First-principles data

| Formula | Symmetry | Case | Theory | Remark | Result | experiment |
|---|---|---|---|---|---|---|
| TiAlO3 | No. 161 | - | DFT (LDA) | - | ρ 4.412 g/cc; nearest-neighbor distance averaged over all atoms 1.885 Å; lattice constant a 4.922 Å; cell length c 13.22 Å; mean Al-site bond distance (CN = 6) 1.916 Å | - |
| MoWSe$_{2}$Te$_{2}$ | P3m1 | +6.75% shear deformation between [11$\bar{2}$0] and [0001] | optB88-vdW | - | calculated lowest direct band-gap energy E$_{dir}$ 0.991 eV | - |
| ZnSiN2 | R3m | +1% biaxial strain in the (0001) plane | MACE-MPA-0 (machine-learned potential) | - | softest optical mode frequency at q = 0 (negative if unstable) 154.2 cm^-1 | - |
| HfSnSi2O8 | Pm | - | DFT (r2SCAN) | - | cell volume per atom 10 Å3/atom | - |
| thortveitite-type Mg$_{2}$As$_{2}$O$_{7}$ | - | -2% isotropic strain within the (001) plane | DFT (PBE) | - | lattice constant a 6.482 Å; lattice parameter b 8.502 Å; cell length c 4.909 Å; ρ 3.899 g/cc; nearest-neighbor distance averaged over all atoms 1.772 Å; d$_{min}$(Mg–first shell) 2.048 Å | Mg2As2O7 (C2/m): a = 6.567, b = 8.524, c = 4.739 Å (X-ray diffraction, on the paper's own axes); unstrained Mg2As2O7 (thortveitite type, C2/m): density = 4.004 g/cm³ (X-ray density) |
| SnGeO$_{4}$ | Pmn2$_{1}$ | - | GW (G0W0 from PBE) | - | calculated band gap E$_{g}$ 2.1 eV | - |
| Sn$_{2}$Ni$_{3}$In$_{2}$ | C2/m | - | PET-OMat-S (machine-learned potential) | doubtful: it relaxed to a cell whose proportions differ from the given one's by over 8% | heat of formation 0.0 eV per atom | - |
| AlB$_{3}$N$_{4}$ | Imm2 | - | r²SCAN+D3(BJ) | doubtful | direction-averaged hole mass m$_{h}$ (harmonic mean) 1.062 mₑ | - |
| NiPdPtCo | Pm | -0.5% isotropic strain within the (001) plane | DFT (PBEsol) | - | calculated band gap E$_{g}$ 0.0 eV | - |
| beta-HfNCl | - | - | PBE+D3(BJ) | - | direction-averaged hole mass m$_{h}$ (harmonic mean) 1.004 mₑ | - |
| NiPdCoMn | Pmmm | - | PBE+D2 | - | N(E) within ~0.2 eV of E$_{F}$ 1.043 states/eV per atom; mean magnitude of the group velocity on the Fermi surface 2.865 10⁵ m/s; electron spin polarization in an energy window around E$_{F}$ -43.30 %; maximum atom-resolved spin moment 3.378 μB | - |
| Pb$_{2}$ScSbO$_{6}$ | P4/mmm | ordered, space group P4/mmm, 33% unlike pairs | DFT (PBEsol) | - | ρ 8.459 g/cc; nearest-neighbor distance averaged over all atoms 2.137 Å | - |
| Co$_{9}$Mg$_{5}$P$_{7}$ | P$\bar{6}$ | uniaxially strained by +1% along [0001] | DFT (PBE) | - | N(E) within ~0.4 eV of E$_{F}$ 0.682 states/eV per atom; strain energy E$_{s}$ 0.738 meV atom⁻¹; uniaxial stress (tension positive) 1.326 GPa | - |
| SnPbBr$_{4}$ | R$\bar{3}$m | - | r²SCAN+rVV10 | - | cell volume per atom 34 Å3/atom | - |
| CuAu-I ordered InGaAs2 | P-4m2 | - | DFT (PBEsol) | - | cell volume per atom 25 Å3/atom | - |
| ZnPtTi$_{2}$ | P4mm | - | DFT (PBE) | - | cell volume per atom 16 Å3/atom | - |
| MoWCo$_{2}$O$_{8}$ | P2 | -3.6% [100] uniaxial strain, lateral dimensions fixed | DFT (PBE) | - | net magnetization 0.5 Bohr magnetons per atom | - |
| chalcopyrite CdSiAs2 | I-42d | - | MS2 | - | direction-averaged hole mass m$_{h}$ (harmonic mean) 0.178 mₑ | - |
| AlGa$_{2}$As$_{3}$ | Imm2 | - | DFT (PBEsol) | - | calculated band gap E$_{g}$ 0.9 eV | - |
| BiK$_{2}$CPO$_{7}$ | P2$_{1}$/m | uniaxially strained by +1.5% along [100] | PET-MAD-S 1.6 (machine-learned potential) | - | strain energy E$_{s}$ 0.402 meV atom⁻¹; uniaxial stress (tension positive) 0.512 GPa | - |
| AlInAsSb | Pmm2 | - | DFT (PBEsol) | - | cell volume per atom 29 Å3/atom | - |
| SnGe$_{4}$Te$_{5}$ | Cm | - | DFT (r2SCAN) | - | cell volume per atom 29 Å3/atom | - |
| Mg$_{2}$SSe | P$\bar{4}$m2 | - | AM05 | - | calculated lowest direct band-gap energy E$_{dir}$ 2.900 eV | - |
| CdPTe3 | C2/m | +3.6% biaxial strain in the (001) plane | PBE+D3(BJ) | - | strain energy E$_{s}$ 16.65 meV atom⁻¹; average in-plane stress (tensile positive) 2.423 GPa | - |